Calculated properties

[PBEsol] LaPdGa4 (space group Cmcm): lattice constant a = 4.322 Å, lattice constant b = 15.82 Å, lattice constant c = 6.625 Å, density = 7.688 g/cm³, mean distance to the nearest neighbour = 2.623 Å, shortest distance between two atoms = 2.435 Å
[r2SCAN] PPd₅Sn (space group P4/mmm), substitutional Ge on the Sn site (GeSn), 1 of 4 replaced: lattice constant a = 3.940 Å, lattice constant c = 6.963 Å, mean distance from the doped site to its 12 nearest neighbours = 2.804 Å, change in volume per atom = -1.018 %
[PBEsol] beta-Mn-type Al₂CMo₃: lattice constant a = 6.821 Å [lab value: a = 6.862 Å (β-Mn type, polycrystal, synthesized at 4 GPa, measured at ambient pressure, powder XRD)]
[r2SCAN] Ge₃Sr₂Zn₅ (space group Cmm2): lattice constant a = 6.055 Å, lattice constant b = 6.061 Å, lattice constant c = 10.87 Å
[r2SCAN] Sr2In (space group P31m), Ag substituting for In (6-fold site), 1 in 9: lattice constant a = 9.293 Å, lattice constant c = 4.835 Å, mean distance from the doped site to its 6 nearest neighbours = 3.292 Å, change in volume per atom = -0.630 %
[PBEsol] Hf2Ni2Ga, (101) film, about 12 Å thick (on the ordered crystal's own axes): lattice constant a = 6.861 Å, lattice constant b = 7.603 Å, mean distance to the nearest neighbour = 2.496 Å, height between the outermost atoms = 10.96 Å
[r2SCAN] In2Al2PSb3 (space group P1), Sn substituting for Sb (site 2 of 3), 1 in 12: lattice constant a = 4.346 Å, lattice constant b = 7.580 Å, lattice constant c = 7.638 Å, mean distance from the doped site to its 4 nearest neighbours = 2.704 Å, change in volume per atom = 0.002 %
[r2SCAN] double perovskite CoO₆Sr₂Te, substitutional Mn on the Co site (MnCo), 1 of 4 replaced: lattice constant a = 5.659 Å, lattice constant b = 5.631 Å, lattice constant c = 9.755 Å, mean distance from the doped site to its 6 nearest neighbours = 2.114 Å, change in volume per atom = 0.818 %
[r2SCAN] Si₄Y₃Zn₂ (space group C2/m): lattice constant a = 10.70 Å, lattice constant b = 4.070 Å, lattice constant c = 8.050 Å
[r2SCAN] bixbyite In₂O₃ (space group Ia3̄), substitutional Ca on the In site (CaIn) (site 1 of 2), 1 of 16 replaced: lattice constant a = 10.19 Å, mean distance from the doped site to its 6 nearest neighbours = 2.323 Å, change in volume per atom = 0.946 %
[r2SCAN] Ir₇Mn (space group I4/mmm), substitutional vanadium on the Mn site, 1 of 4 replaced: lattice constant a = 5.423 Å, lattice constant c = 7.670 Å, mean distance from the doped site to its 12 nearest neighbours = 2.681 Å, change in volume per atom = -0.071 %
[HSE06+D3] H₆CdI₂C₂N₂O₂ (space group P1̄): lattice constant a = 4.199 Å, lattice constant b = 7.605 Å, lattice constant c = 8.321 Å
[PBEsol] IrLaYZn (space group F4̄3m): lattice constant a = 7.055 Å
[r2SCAN] CoRhW₂ (space group I4/mmm): lattice constant a = 3.795 Å, lattice constant c = 7.660 Å
[r2SCAN] wurtzite InAs (space group P63mc), Si substituting for As, 4.17% Si: lattice constant a = 4.306 Å, lattice constant c = 7.084 Å, mean distance from the doped site to its 4 nearest neighbours = 2.568 Å, change in volume per atom = -0.205 %
[r2SCAN] Hg2Zn6S5Se3 (space group P3m1), Te substituting for S (site 4 of 5), 1 in 15: lattice constant a = 3.966 Å, lattice constant c = 26.52 Å, mean distance from the doped site to its 4 nearest neighbours = 2.605 Å, change in volume per atom = 1.642 %
[r2SCAN] Pd4Ni4Ge5Si3 (space group Pm), Cu substituting for Ni (next to 5 Ge, 3 Ni, 1 Pd and 1 Si), 1 in 8: lattice constant a = 8.157 Å, lattice constant b = 3.479 Å, lattice constant c = 8.148 Å, mean distance from the doped site to its 10 nearest neighbours = 2.632 Å, change in volume per atom = 0.827 %
[r2SCAN] L21 Co₂FeGa, substitutional Mo on the Fe site (MoFe), 1 of 8 replaced: lattice constant a = 5.697 Å, mean distance from the doped site to its 8 nearest neighbours = 2.480 Å, change in volume per atom = 1.359 %
[r2SCAN] Hf2Zr2N3 (space group P-1): lattice constant a = 3.248 Å, lattice constant b = 5.535 Å, lattice constant c = 5.632 Å
[PBEsol] AgCu₂MnSe₄ (space group I4̄2m), substitutional S on the Se site (SSe), 6.25% S substitution: lattice constant a = 5.591 Å, lattice constant c = 10.68 Å, mean distance from the doped site to its 4 nearest neighbours = 2.266 Å, change in volume per atom = -0.971 %
[r2SCAN] S₂Sc₃ (space group R3̄c): lattice constant a = 6.231 Å, lattice constant c = 17.77 Å, density = 3.319 g/cm³, mean distance to the nearest neighbour = 2.510 Å, shortest distance between two atoms = 2.510 Å
[HSE06] pyrite-type GeN2 (space group Pa-3): lattice constant a = 4.656 Å, density = 6.621 g/cm³, mean distance to the nearest neighbour = 1.628 Å, mean distance from Ge to its 6 nearest neighbours = 2.001 Å [lab value: a = 4.67 Å]
[PBEsol] InLaTe₃Zn (space group P2₁/m): lattice constant a = 9.493 Å, lattice constant b = 4.386 Å, lattice constant c = 9.882 Å, density = 5.818 g/cm³, mean distance to the nearest neighbour = 2.932 Å, β of the conventional cell = 103.1 °
[r2SCAN] In₂MoO₈Sn (space group Cmmm): lattice constant a = 6.687 Å, lattice constant b = 6.942 Å, lattice constant c = 6.397 Å, density = 6.401 g/cm³, mean distance to the nearest neighbour = 1.969 Å, shortest distance between two atoms = 1.911 Å